{"compound": "BGaP2", "space_group": "P-4m2, No. 115", "method": "DFT-r2SCAN", "direction-averaged hole mass mh (harmonic mean) [m₀]": 0.264, "G_VRH [GPa]": 85.44, "Young's modulus (Voigt–Reuss–Hill average) [GPa]": 207.5, "C11 [GPa]": 241.7, "C12 [GPa]": 37.44}
{"compound": "niobium diselenide", "space_group": "P-3m1, No. 164", "system": "on the lattice of NbS2", "method": "PBE+D3(BJ)", "bulk elastic modulus [GPa]": 110, "experiment": "unstrained NbSe2 (P63/mmc): bulk modulus = 41 GPa"}
{"compound": "Dy2Ni2Si", "space_group": "Fdd2, No. 43", "method": "DFT-PBE", "unit-cell parameter a [Å]": 9.135, "unit-cell parameter b [Å]": 14.67, "c-axis lattice parameter [Å]": 5.340}
{"compound": "CdSSeZn", "space_group": "P3m1, No. 156", "system": "-0.75% biaxial strain in the (0001) plane", "method": "PET-OMat-S (machine-learned potential)", "V/N [Å³ per atom]": 25}
{"compound": "chromium tantalate", "space_group": "Pmn2_1, No. 31", "system": "spins alternating (001) planes", "method": "DFT-PBEsol", "V/N [Å³ per atom]": 12}
{"compound": "Bi2O6PbSn", "space_group": "R3, No. 146", "method": "MACE-MPA-0 (machine-learned potential)", "V/N [Å³ per atom]": 16}
{"compound": "TaTe4Ti", "space_group": "P-3m1, No. 164", "system": "-3% uniaxial strain along [11-20]", "method": "PBE+D3(BJ)", "V/N [Å³ per atom]": 25}
{"compound": "WMoS4", "space_group": "Pm", "method": "PBE+D3(BJ)", "remark": "without LO-TO splitting", "top zone-centre optical mode [cm-1]": 452}
{"compound": "Co2Ni3Si10", "space_group": "I4/mmm, No. 139", "system": "-2.25% biaxial strain in the (001) plane", "method": "GFN1-xTB (tight binding)", "strain energy per atom [meV/atom]": 3.453, "average in-plane stress (tensile positive) [GPa]": -0.967}
{"compound": "FeO4Rb5", "space_group": "Pmn2_1, No. 31", "method": "PBE+U", "V/N [Å³ per atom]": 23}
{"compound": "AsB3PSb", "space_group": "P3m1, No. 156", "method": "PBEsol+D3(BJ)", "formation enthalpy [eV/atom]": 0.1}
{"compound": "PbCdSe2", "space_group": "R3m", "system": "at 2 GPa", "method": "PET-MAD-S 1.6 (machine-learned potential)", "V/N [Å³ per atom]": 32}
{"compound": "titanium diselenide", "system": "2D sheet, -2% biaxial strain in its plane", "method": "GFN1-xTB (tight binding)", "N(E) within ~0.2 eV of EF [states/eV per atom]": 0.572, "strain energy per atom [meV/atom]": 3.792, "average in-plane stress σ2D (+ tensile, − compressive) [N/m]": -0.811}
{"compound": "ZrO2", "space_group": "P42/nmc", "method": "DFT (LDA)", "remark": "doubtful", "direction-averaged hole mass mh (harmonic mean) [m₀]": 1.166}
{"compound": "ordered AlP0.375As0.625", "space_group": "Pm, No. 6", "system": "-2.4% uniaxial strain along [001]", "method": "DFT-PBEsol", "wavenumber of the lowest-lying optical phonon at the Brillouin zone centre (negative if imaginary) [cm-1]": 59.18}
{"compound": "N2OTi2Zr", "space_group": "I4mm, No. 107", "system": "+1.5% biaxial strain in the (100) plane", "method": "RPBE", "V/N [Å³ per atom]": 11}
{"compound": "Ge2SSe", "space_group": "R-3m", "method": "MACE-MPA-0 (machine-learned potential)", "wavenumber of the lowest-lying optical phonon at the Brillouin zone centre (negative if imaginary) [cm-1]": -58.83}
{"compound": "Ga2InO6Sc", "space_group": "P3m1, No. 156", "system": "+1% biaxial strain in the (0001) plane", "method": "r2SCAN0", "computed band gap [eV]": 4.6}
{"compound": "In4ISe2S", "space_group": "Cm", "system": "at 4 GPa", "method": "rev-vdW-DF2", "computed band gap [eV]": 0.0}
{"compound": "ordered Mg0.25Zn0.75O", "space_group": "R3m, No. 160", "system": "-1% uniaxial strain along [1-100]", "method": "DFT-PBEsol", "c-axis lattice parameter [Å]": 31.55, "density [g/cc]": 4.996, "mean distance to the closest neighbouring atom [Å]": 1.969, "d_min(Zn–first shell) [Å]": 1.971, "first-shell Zn bond distance (max.) [Å]": 1.980, "average transverse strain [%]": 0.365}
{"compound": "chromium ditelluride", "space_group": "Pa-3, No. 205", "method": "rev-vdW-DF2", "remark": "doubtful: differences from other cells or methods may come from unequal k-meshes, smearings or other settings", "spin polarization P close to the Fermi level [%]": -3.22}
{"compound": "TaNbW2Si8", "space_group": "Cmmm", "system": "Cmmm order with 50% unlike pairs", "method": "PET-OMAD-S (machine-learned potential)", "G_VRH [GPa]": 138.2, "Young's modulus (Voigt–Reuss–Hill average) [GPa]": 333.7, "ω_max(Γ) of the simulation cell [cm-1]": 392.3, "total energy with respect to the Cmm2 configuration with 50% unlike-atom pairs [meV/atom]": 1.401}
{"compound": "AlGaPSb", "space_group": "Pmm2, No. 25", "method": "PET-OMAD-S (machine-learned potential)", "formation enthalpy [eV/atom]": -0.2}
{"compound": "CoSiV", "space_group": "F-43m, No. 216", "system": "+1% uniaxial strain along [001]", "method": "DFT-PBE", "V/N [Å³ per atom]": 13, "experiment": "unstrained CoSiV (Pnma): volume = 12.23 Å³/atom (293 K, diffraction)"}
{"compound": "GeO8SiSn2", "space_group": "Pm, No. 6", "system": "+0.75% biaxial strain in the (001) plane", "method": "DFT-PBEsol", "CBM effective mass [m₀]": 0.23}
{"compound": "O6RuSr2Ti", "space_group": "I4/m, No. 87", "method": "DFT-PBE", "formation enthalpy [eV/atom]": -2.5}
{"compound": "Cs2SiF6", "space_group": "Fm-3m", "system": "+2% uniaxial strain along [111]", "method": "r2SCAN+D3(BJ)", "computed direct band gap [eV]": 8.161}
{"compound": "Pb2RuNbO6", "space_group": "P4/mbm", "method": "DFT-r2SCAN", "magnetic moment per atom [μB/atom]": 0.1}
{"compound": "AlInN4Sc2", "space_group": "Cm, No. 8", "system": "at 2.5 GPa", "method": "DFT-PBE", "unit-cell parameter a [Å]": 10.45, "unit-cell parameter b [Å]": 3.148, "c-axis lattice parameter [Å]": 5.429, "density [g/cc]": 5.425, "mean distance to the closest neighbouring atom [Å]": 2.163, "d_min(N–first shell) [Å]": 2.104}
{"compound": "CoH3Sn", "space_group": "Cmcm, No. 63", "system": "+3% uniaxial strain along [001]", "method": "DFT (LDA)", "V/N [Å³ per atom]": 10}
{"compound": "GeHfO8Ti2", "space_group": "P422, No. 89", "system": "at 5 GPa", "method": "DFT-PBE", "ΔV/V0 [%]": -2.353}
{"compound": "BiSbSe4Sn", "space_group": "R3m, No. 160", "system": "-1% uniaxial strain along [0001]", "method": "WC", "N(E) within ~0.2 eV of EF [states/eV per atom]": 0.347}